Calculations on Pb2SnTiO6 (Fm-3m) (-2.25% biaxial strain in the (001) plane) with r²SCAN0 yield a calculated min. direct gap of 5.173 eV.
Calculations on YTaS₄ (P4̄m2, #115) with HSEsol (remark: doubtful: the step to a band edge, which was taken from another method's bands, may not hold here) yield a calculated min. direct gap of 0.659 eV.
Calculations on Au₂ClBr (P3m1, #156) with PBEsol (remark: without LO-TO splitting) yield an ω_max(Γ) of 285 cm-1.
With PBE+D3(BJ), we obtain for anhydrous lithium hydroxide (P4/nmm, #129) (+1.5% axial strain in the [100] direction) a lowest zone-centre optic mode frequency (negative when imaginary) of 288.6 cm-1, a direction-averaged optical dielectric constant of 2.372 and a polarization-averaged long-wavelength refractive index of 1.540. Experiment gives unstrained LiOH (P4/nmm) a refractive index of 1.464.
Calculations on Ge₂Si₃ (Imm2, #44) (-0.5% axial strain in the [001] direction) with PBEsol yield a strain energy of 0.193 meV atom⁻¹ and a σ_uniaxial (tensile > 0) of -0.551 GPa.
Calculations on AuSn2In2 (C222) with SevenNet-l3i5 (machine-learned potential) yield a lowest zone-centre optic mode frequency (negative when imaginary) of 25.63 cm-1.
Calculations on lead dibromide (P4₂/mnm, #136) ((001) biaxial strain, ε = -0.5%) with PBEsol yield an atomic volume of 37.3 Å3/atom. Experiment gives unstrained PbBr2 (Pnma) a volume of 30.32 Å³/atom (diffraction).
Calculations on bismuth manganese trioxide (R3, #146) with PBE (remark: not the ground state) yield a maximum spin magnetic moment on a single atom of 4.105 Bohr magnetons. Experiment gives BiMnO3 (monoclinic perovskite, C2) an ordered moment of 3.2 μB (for Mn, 20 K, neutron powder diffraction).
With PBEsol0, we obtain for Pb₃SnTi₂O₉ (P4/mmm, #123) a calculated min. direct gap of 3.589 eV.
With PBE, we obtain for ScGeSbTe₄ (I4̄m2, #119) ((001) biaxial strain, ε = -0.75%) an atomic volume of 30.6 Å3/atom.
With LDA, we obtain for Na3LiS4 (P-3m1) (remark: doubtful) a hole conductivity effective mass (directional harmonic mean) of 1.274 m0.
With MACE-MPA-0 (machine-learned potential), we obtain for Nb₃W₂Si₃ (P6₃/mcm, #193) a compression modulus of 230 GPa.
Calculations on YInGa₂O₆ (P3̄m1, #164) ((0001) biaxial strain, ε = -3%) with PET-OMAD-S (machine-learned potential) yield an atomic volume of 11.6 Å3/atom.
With rev-vdW-DF2, we obtain for Sn₄S₃Se₅ (Cm, #8) ((010) biaxial strain, ε = -4.5%) a strain energy of 25.59 meV atom⁻¹ and a mean in-plane stress σ_∥ (positive = tensile) of -3.786 GPa.
With RPBE, we obtain for LaYAl₂O₆ (P4/mmm, #123) an atomic volume of 10.9 Å3/atom.
With PET-OMat-S (machine-learned potential), we obtain for Hf₄InAlC₂ (P6̄m2, #187) a formation energy from the elements of -0.74 eV per atom.
With PBE, we obtain for In2Al2AsSb3 (Imm2) (at 1 GPa) a calculated energy band gap of 0.00 eV.
Calculations on Au₄GaSn (R3, #146) with revPBE+D3(BJ) (remark: doubtful: it includes the strain energy of another functional's geometry) yield a formation energy from the elements of -0.06 eV per atom.
Calculations on B₂AlP₂As (P3m1, #156) (+1.2% axial strain in the [0001] direction) with PBE yield an avg. transverse strain ε_T of -0.188 %.
Calculations on CoCuCr₄O₈ (F4̄3m, #216) (constrained to the CoCuRh₄O₈ lattice) with RPBE yield a net spin moment of 1.00 μB/atom.
With PBEsol, we obtain for Na₂Au₂TeSe (P4mm, #99) (at 1.5 GPa) (remark: without LO-TO splitting) an ω_max(Γ) of 186 cm-1.
With r2SCAN, we obtain for V4In2BO (P-3m1) a calculated energy band gap of 0.00 eV.
With PW91, we obtain for ZnTlScO₄ (R3m, #160) an atomic volume of 13.6 Å3/atom.
Calculations on Ca2SnO4 (Pbam) (-1.5% uniaxial strain along [001]) with rigid-ion Morse (force field) yield a lowest zone-centre optic mode frequency (negative when imaginary) of 94.37 cm-1.
With PBEsol, we obtain for trirutile magnesium ditantalate (+0.8% axial strain in the [001] direction) (remark: doubtful: the k-points may have missed a band edge, or a crossing of bands) an average electron effective mass of 1.33 m0.
With WC, we obtain for EuGe2-type calcium disilicide ((112̄0) biaxial strain, ε = -2.25%) a DOS near E_F (about ±0.2 eV) of 0.217 states/eV per atom and a Fermi velocity averaged over the Fermi surface of 6.429 10⁵ m/s.
Calculations on PtPdNi₂ (R3m, #160) with PBE yield a net spin moment of 0.50 μB/atom.
Calculations on ZrRu₃C (Pm3̄m, #221) (at 4 GPa) with PBEsol yield an atomic volume of 13.1 Å3/atom.
Calculations on CaPbTi₂O₆ (P4mm, #99) with PBE yield an average electron effective mass of 0.92 m0.
Calculations on WMoS₂Se₂ (P3m1, #156) ((0001) biaxial strain, ε = -1.2%) with GFN1-xTB (tight binding) (remark: doubtful: it relaxed to a cell whose proportions differ from the given one's by over 8%) yield a strain energy of 3.116 meV atom⁻¹ and a mean in-plane stress σ_∥ (positive = tensile) of -2.374 GPa.
With PBE, we obtain for PrFe3In2 (P6/mmm) a length of lattice vector a of 9.377 Å and a cell parameter along the c axis of 4.449 Å.
Calculations on layered lithium nickelate (R3̄m, #166) ((0001) biaxial strain, ε = +0.75%) with PET-OMat-S (machine-learned potential) yield an atomic volume of 8.8 Å3/atom.